Computed values

Formula & Symmetry & System & Functional & Remark & top zone-centre optical mode [cm-1] & experiment \\
\hline
A-lanthanum sesquioxide & - & biaxial ε$_∥$ = +2%, (0001) plane & PBE & without LO-TO splitting & 424 & unstrained La2O3 (P-3m1): highest zone-centre phonon = 408 cm⁻¹ (single crystal, Raman spectroscopy) \\
Ti2MnOs & Fm-3m & at 6 GPa & PBE & without LO-TO splitting & 306 & - \\
w-indium mononitride & - & - & PBE & without LO-TO splitting & 538 & InN (F-43m): highest zone-centre phonon = 457 cm⁻¹ (film, Raman scattering) \\
Hf2 S8 Sn1 Zr1 & I$\bar{4}$2m & - & MACE-MPA-0+D3(BJ) (machine-learned potential) & without LO-TO splitting & 366 & - \\
O4 Ti1 W1 & Cmmm & - & PBEsol & without LO-TO splitting & 690 & - \\
rock-salt scandium(III) nitride & - & biaxial ε$_∥$ = -3%, (001) plane & LDA & without LO-TO splitting & 415 & ScN (Fm-3m): highest zone-centre phonon = 340.7 cm⁻¹ (film, spectroscopic ellipsometry) \\
carbon (C) & - & free-standing 2D crystal, under an in-plane biaxial strain of +0.8% & SCAN & without LO-TO splitting & 1542 & - \\
Ag1 Au2 Sn1 & Amm2 & - & PBEsol & without LO-TO splitting & 163 & - \\
β-quartz-type beryllium difluoride & - & - & PBEsol & without LO-TO splitting & 870 & - \\
zinc-blende InP & F-43m & -2% biaxial strain in the (001) plane & PBEsol & without LO-TO splitting & 310 & InP (F-43m): highest zone-centre phonon = 304 cm⁻¹ (at room temperature, by Raman scattering, on a single crystal) \\
InAlS3 & R-3 & - & PBEsol & without LO-TO splitting & 377 & - \\
wurtzite aluminium arsenide & P6$_3$mc & - & PET-MAD-S 1.6 (machine-learned potential) & without LO-TO splitting & 367 & AlAs (zinc blende, F-43m): highest zone-centre phonon = 363 cm⁻¹ (Raman) \\
wurtzite indium monoantimonide & P6$_3$mc & - & PBE & without LO-TO splitting & 166 & InSb (zinc blende, F-43m): highest zone-centre phonon = 180 cm⁻¹ (Raman spectroscopy) \\
Al1 Ga4 In1 N6 & P3m1 & - & GFN1-xTB (tight binding) & without LO-TO splitting & 529 & - \\
Pb1 Se2 Te2 Zn3 & Pm & - & MACE-MPA-0 (machine-learned potential) & without LO-TO splitting & 197 & - \\
4H-gallium monoselenide & - & biaxial ε$_∥$ = +1.2%, (0001) plane & r2SCAN+D3(BJ)-ATM & without LO-TO splitting & 305 & unstrained GaSe (hexagonal layered, epsilon or beta polytype, P-6m2): highest zone-centre phonon = 308.5 cm⁻¹ (single crystal, Raman scattering) \\
rutile SnO2 & P42/mnm & +2.4% biaxial strain in the (110) plane, other dimensions held & r2SCAN+D3(BJ) & without LO-TO splitting & 722 & unstrained SnO2 (rutile, P42/mnm): highest zone-centre phonon = 779.5 cm⁻¹ (powder, 80 K, Raman spectroscopy) \\
Ir1 Pd2 Pt1 Si4 & Pm & - & MACE-MPA-0 (machine-learned potential) & without LO-TO splitting & 364 & - \\
O3 Rb2 Sn2 & R$\bar{3}$m & - & SevenNet-0 (machine-learned potential) & without LO-TO splitting & 613 & - \\
potassium bismuth disulfide (KBiS$_2$) & R$\bar{3}$m & - & LDA & without LO-TO splitting & 256 & - \\
Pb3 Se3 Sn1 Te1 & Cm & - & r2SCAN & without LO-TO splitting & 125 & - \\
Nb1 Ru2 Ti1 & Fm$\bar{3}$m & - & r2SCAN & without LO-TO splitting & 217 & - \\
Si5Ge3 & P-43m & -2.25% uniaxial strain along [110], other dimensions held & GFN1-xTB (tight binding) & without LO-TO splitting & 435 & - \\
rock-salt MgS & Fm-3m & +5.4% shear strain between [001] and [110] & r2SCAN & without LO-TO splitting & 237 & unstrained MgS (Fm-3m): highest zone-centre phonon = 240 cm⁻¹ (infrared spectroscopy) \\
Cu2 Ga1 S4 Tl1 & I$\bar{4}$ & - & SevenNet-l3i5 (machine-learned potential) & without LO-TO splitting & 305 & - \\
Ag1 Al2 Cu1 & P2/m & biaxial ε$_∥$ = +1.2%, (001) plane & PET-OMAD-S (machine-learned potential) & without LO-TO splitting & 363 & - \\
SrCd & Pm-3m & - & r2SCAN & without LO-TO splitting & 103 & - \\
Al1 Ga2 P3 & P3m1 & fixed Ga$_2$AlAs$_3$ cell & LDA & without LO-TO splitting & 392 & - \\
Hg2 Nb2 O7 & Fd$\bar{3}$m & biaxial ε$_∥$ = +1%, (001) plane & PBE & without LO-TO splitting & 853 & - \\
Mo1 S1 Se1 & - & free-standing 2D crystal, under an in-plane biaxial strain of +3% & PBEsol & without LO-TO splitting & 414 & - \\
Ba2 O6 Pb1 Sn1 & P4/mmm & - & PBE & without LO-TO splitting & 600 & - \\
GeSi3 & Imm2 & +1% biaxial strain in the (010) plane & GFN1-xTB (tight binding) & without LO-TO splitting & 426 & Si0.75Ge0.25 (diamond-type random alloy, Fd-3m): highest zone-centre phonon = 502 cm⁻¹ (film, 300 K, Raman scattering) \\